With r2SCAN+rVV10, we obtain for rhombohedral boron oxide (#148) an E_f of -2.5 eV per atom. When B2O3 (α (hexagonal), P3121) is measured, the formation enthalpy is -1272.8 kJ/mol (single crystal).
Calculations on cubic potassium sodium oxide (K₃NaO) (#221) with r²SCAN yield a ρ of 1.52 g/cm^3, an energy relative to competing phases of 182 meV per atom and an atomisation energy per atom of 1.87 eV per atom.
Calculations on the (001) face of monoclinic rhodium tin arsenide (Rh₂SnAs) (#11) with r2SCAN+rVV10 yield a γ_surf of 1.6 J/m².
Calculations on tetragonal Nb-Pt compound NbPt (#129) with r²SCAN yield a ρ of 14.46 g/cm^3, an energy relative to competing phases of 251 meV per atom, an atomisation energy per atom of 6.51 eV per atom and a DOS at EF of 0.63 per eV per atom.
With r²SCAN, we obtain for the (010) surface of Pd5Pb3 (Pmma) a γ_surf of 0.8 J/m².
With r²SCAN, we obtain for zinc-blende magnesium sulfide a volume of 23 Å3/atom. Experiment gives MgS (Fm-3m) a volume of 17.61 Å³/atom (diffraction).
Calculations on a (010)-oriented triclinic Zn₂MgRb₂Si₂H₁₀ surface (#2) with r²SCAN (remark: perhaps lowered by a distortion) yield a γ_surf of 0.2 J/m².
Calculations on tetragonal Zn₈P₂SeS₃Br₂ (#81) with HSE06 yield a ρ of 4.31 g/cm^3.
Calculations on a neutral Sc vacancy in ScSiS3 (C2/m) with r²SCAN yield a ΔM_tot per vacancy of 1 μ_B.
Calculations on orthorhombic gallium tin tantalum oxide (GaSnTaO₆) (#60) with r²SCAN yield a depth of the electron polaron state below the conduction band minimum of 1.48 eV and a self-trapping energy of the electron polaron of 0.37 eV.
Calculations on monoclinic LaCaBa₂LiSi₂N₆ (#9) with r2SCANh yield a calculated direct band gap of 3.12 eV, a calculated E_gap with SO coupling of 3.06 eV, a ρ of 5.12 g/cm^3 and an energy relative to competing phases of 56 meV per atom.
With derived from HSE06+D3, and from the study of doping limits (r2SCAN+rVV10, against HSE06's band edges), we obtain for Al2GeSe4 (R-3m) a doping-limit window width of -0.03 eV.
With r²SCAN, we obtain for a (511)-oriented orthorhombic Mn-Fe-Al compound MnFe₂Al₂ surface (#65) an electron work function of 4.6 eV.
Calculations on hexagonal In₂MgCa₂As₂Te₂ (#194) with r2SCAN+rVV10 yield a ρ of 4.96 g/cm^3 and an atomisation energy per atom of 3.59 eV per atom.
With r²SCAN, we obtain for monoclinic Ac₂La₆O₁₀NF (#10) an E_f of -3.5 eV per atom.
With r²SCAN, we obtain for Na12BiNb3O16 (R3m) a compression modulus of 70 GPa.
Calculations on tetragonal TiSi₉C₁₀ (#115) with r2SCAN+rVV10 yield a compression modulus of 222 GPa.
With r²SCAN, we obtain for triclinic thallium indium tin oxide (Tl₃InSn₃O₁₂) (#2) a shallow-donor binding energy in the hydrogenic effective-mass approximation of 6.8 meV, a donor Bohr radius of 56.7 Å and a total (electronic + ionic) dielectric constant ε0 for screening of a point charge of 18.7.
With revTPSS, we obtain for tetragonal nickel zinc indium nitride (Ni₅ZnIn₂N₂) (#139) a net magnetic moment μ of 0.0 μB per atom.
With G0W0 from r2SCAN, we obtain for Cs3BS3 (P21/c) a calculated Eg^G₀W₀ of 4.61 eV.
Calculations on hexagonal InCsB₂N₂ (#187) with r2SCAN+rVV10 yield a shear modulus of elasticity of 26 GPa and an E-modulus of 66 GPa.
With PBE0, we obtain for tetragonal barium carbide a volume of 23 Å3/atom.
With r²SCAN, we obtain for SmRh2Ge2 (I4/mmm) a compression modulus of 141 GPa.
Calculations on K4Ta2Se9 (P1) with r²SCAN yield a net magnetic moment μ of 0.0 μB per atom.